CdI2-type HfSe2 / HSE06+D3(BJ) / theoretical direct band gap: 2.253 eV [experiment: smallest direct gap 2.02 eV (1T, reflectivity)]
Sn2SSe3 (space group P-3m1) / DFT-HSE06 / theoretical direct band gap: 1.529 eV
triclinic SrCu2SiSSe3 (space group P1) / DD-r²SCANH / theoretical direct band gap: 2.448 eV
Sc2GeS4 (space group C2/m) / revPBE0 / theoretical direct band gap: 2.284 eV
rhombohedral ScAuO2 (space group R-3m) / BEEF-vdW / theoretical direct band gap: 2.232 eV
orthorhombic LaLuO3 (space group Pnma), (001) biaxial strain, ε = +2% / PBEsol+D3(BJ) / theoretical direct band gap: 4.189 eV [experiment: LaLuO3 (Pnma): optical gap 5.6 eV (at an unstated temperature, on a single crystal)]
monoclinic RbHS (space group P21/m), (010) biaxial strain, ε = +0.75% / RS-DDH / theoretical direct band gap: 5.812 eV
tetragonal K2HgSnSe4 (space group I-42m), under biaxial strain of +3% in the (001) plane, other dimensions fixed / PBEsol+D3(BJ) / theoretical direct band gap: 1.633 eV
CaC2-III / DFT (LDA) / theoretical direct band gap: 2.509 eV
rhombohedral K2PbGeBr6 (space group R3) / r²SCAN+rVV10 / theoretical direct band gap: 2.518 eV
KScSeTe (space group R3m) / TASK / theoretical direct band gap: 2.177 eV
chalcopyrite GaAlAs2 / r²SCANh / theoretical direct band gap: 2.232 eV
InAlP2 (space group P-4m2), +3% biaxial strain in the (100) plane, other dimensions held / rMGGAC / theoretical direct band gap: 2.054 eV [experiment: Al0.5In0.5P (alloy, F-43m): smallest direct gap 2.69 eV (film, 5 K)]
In4AlGaN6 (space group Pm), +2% uniaxial strain along [100], other dimensions held / DFT (LDA) (remark: doubtful: the gap is so narrow that the bands may be crossed or inverted) / theoretical direct band gap: 0.143 eV
orthorhombic LiBiTi2O6 (space group Pmm2) / DFT-HSE06 / theoretical direct band gap: 4.774 eV
rhombohedral Ga3AlAs3P (space group R3m) / DFT-HSE06 / theoretical direct band gap: 1.619 eV
CuAgB2S2Se2 (space group C2), -1.6% biaxial strain in the (010) plane / mBJ / theoretical direct band gap: 2.348 eV
tetragonal MgGeN2 (space group I-42d), external pressure of 6 GPa / optB88-vdW / theoretical direct band gap: 2.928 eV [experiment: MgGeN2 (Pna21): band gap 4.28 eV (film, optical transmittance)]
trigonal MgZnO2 (space group P-3m1), +1% strain along the [0001] axis, no transverse cell relaxation / LMBJ / theoretical direct band gap: 3.871 eV [experiment: MgZnO2 (alloy, P63mc): band gap 4.5 eV (film)]
Ba2Cu3AgO4 (space group C2/m), +2% uniaxial strain along [010] / DFT-r2SCAN / theoretical direct band gap: 1.786 eV
In4GaP3As2 (space group Imm2) / DFT-HSE06 / theoretical direct band gap: 0.956 eV / harmonic mean of the directional hole effective masses: 0.150 mₑ
monoclinic InGa4AlNAs5 (space group Cm), in the unit cell of InGa4AlNP5 / DFT-HSE06 / theoretical direct band gap: 0.286 eV
CaGeTe2 (space group R-3m), at 3 GPa / DFT-r2SCAN / theoretical direct band gap: 1.641 eV
cubic YSeCl (space group F-43m), in the unit cell of LaSeCl / GW (G0W0 from PBE) / theoretical direct band gap: 3.824 eV / median ħω of optical transitions: 6.577 eV
cubic Rb2LiScF6 (space group Fm-3m) / evGW0@PBEsol / theoretical direct band gap: 11.51 eV
monoclinic Ge4S2SeTe (space group Cm), external pressure of 1 GPa / DFT (LDA) (remark: doubtful: the gap is so narrow that the bands may be crossed or inverted) / theoretical direct band gap: 0.071 eV
sphalerite (ZnS), (110) biaxial strain, ε = +0.8% / GW (G0W0 from r²SCAN) / theoretical direct band gap: 3.502 eV [experiment: unstrained ZnS (cubic, F-43m): band gap 3.67 eV (298 K)]
monoclinic Mg2ZnCdTe4 (space group Pm), (001) biaxial strain, ε = -2.4% / rev-vdW-DF2 / theoretical direct band gap: 1.421 eV
triclinic K6B2AsP3 (space group P1) / revM06 / theoretical direct band gap: 3.748 eV
cubic ZnO2, (001) biaxial strain, ε = +3% / RS-DDH / theoretical direct band gap: 5.359 eV
monoclinic ScYSe3 (space group P21/m) / optB88-vdW / theoretical direct band gap: 1.112 eV
orthorhombic ScAgZrS4 (space group Imma) / r²SCAN+rVV10 / theoretical direct band gap: 0.785 eV